Simulation summary

Crystal; Space group; Case; Theory; Remark; Result; experiment
In3Ga2P5; I-4m2; +2.4% uniaxial strain along [100]; LAK; -; average volume per atom 25 Å³ per atom; -
Pt2GaSb; Pmn21; +2.4% biaxial strain in the (001) plane, other dimensions held; TPSS; -; computed electronic band gap 0.0 eV; -
Sc2AlBN4; Cm, #8; -; PET-MAD-S 1.6 (machine-learned potential); -; heat of formation -1.4 eV/atom; -
CaAgP; P-62m, #189; [0001] axis strained uniaxially by +1.5%; r²SCAN; -; computed electronic band gap 0.0 eV; -
GeSi2O6; C2, #5; [100] axis strained uniaxially by +1.6%; GGA-PBEsol; -; "a 8.798 Å; b lattice parameter 4.907 Å; unit-cell edge length c 5.486 Å; crystallographic density D_x 3.152 g/cm3; mean NN distance 1.639 Å; shortest center-to-vertex distance in the O coordination polyhedron 1.623 Å"; -
A15 Mo3Si; -; -; r²SCAN; -; "polycrystalline longitudinal sound velocity 7.092 km s⁻¹; polycrystalline transverse sound velocity 3.957 km s⁻¹; elastic-constant Debye temperature T_D 537.0 K"; Debye temperature = 450 K
NbSi5C6; P3m1, #156; -; WC; -; D(E) averaged from about 0.4 eV below to about 0.4 eV above E_F 0.175 states/eV per atom; -
ScB5N6; Amm2; on the lattice of AlB5N6; revPBE; -; computed electronic band gap 1.0 eV; -
tetragonal BaTiO3; P4mm; +1.6% biaxial strain in the (110) plane, other dimensions held; PBEsol0; -; computed electronic band gap 3.9 eV; BaTiO3 (P4mm): band gap = 3.2 eV (undoped)
calcite-type GaBO3; R-3c; -; GGA-PBE; -; heat of formation -2.1 eV/atom; -
alpha-Ta2C; P-3m1; -; PW91; doubtful; Fermi-surface average of v_F 4.042 10⁵ m/s; -
zinc-blende SiGe; F-43m, #216; -; GFN1-xTB (tight binding); -; "G_VRH 38.95 GPa; VRH Young's modulus 99.86 GPa; total energy per atom referenced to the wurtzite (B4) structure -13.15 meV/atom; isotropic Poisson ratio (VRH) 0.282; empirically predicted hardness H_V 5.881 GPa"; -
In2Ga2AlN5; Imm2; +1% biaxial strain in the (001) plane; GFN1-xTB (tight binding); -; average volume per atom 14 Å³ per atom; -
CoCl2; -; 2D sheet, uniaxial strain of +2% in the sheet plane, transverse to the shortest primitive vector; HSEsol; -; net spin moment 1.0 μB per atom; -
CdZnSe2; P3m1, #156; [1-100] axis strained uniaxially by -3%; HSE06@PBE; -; computed lowest direct bandgap 1.538 eV; unstrained CdZnSe2 (alloy, F-43m): band gap = 2.1 eV (experimental value quoted from Adachi's 2009 compilation)
V5B2As; I4/mcm, #140; -; GGA-PBE; -; heat of formation -0.7 eV/atom; -
In3AlP2Sb2; R3m, #160; [11-20] axis strained uniaxially by +0.5%; GGA-PBEsol; -; avg. transverse strain ε_T -0.165 %; -
CsAuCuCl3; Ama2; +1.6% uniaxial strain along [100]; PET-MAD-S 1.6 (machine-learned potential); -; average volume per atom 29 Å³ per atom; -
K4NaCl5; R-3m, #166; +2.4% (0001) biaxial strain; GGA-PBE; -; "strain energy 2.837 meV/atom; avg. in-plane stress (+ = tension) 0.622 GPa"; -
AgLiH2O2; Pm, #6; -; RPBE; -; average volume per atom 13 Å³ per atom; -
KYHf2Te6; Amm2, #38; -; GGA-PBEsol; -; average volume per atom 35 Å³ per atom; -
Cu2ZnSnS4; I-42m, #121; [001] axis strained uniaxially by +1.6%; HSE06; -; computed electronic band gap 1.2 eV; -
PbLi2Sn; Fm-3m, #225; -; LAK; doubtful: it includes the strain energy of another functional's geometry; heat of formation -0.2 eV/atom; -
BN; F-43m; +1.5% uniaxial strain along [111]; GFN1-xTB (tight binding); -; average volume per atom 6 Å³ per atom; unstrained BN (F-43m): volume = 5.91 Å³/atom (diffraction)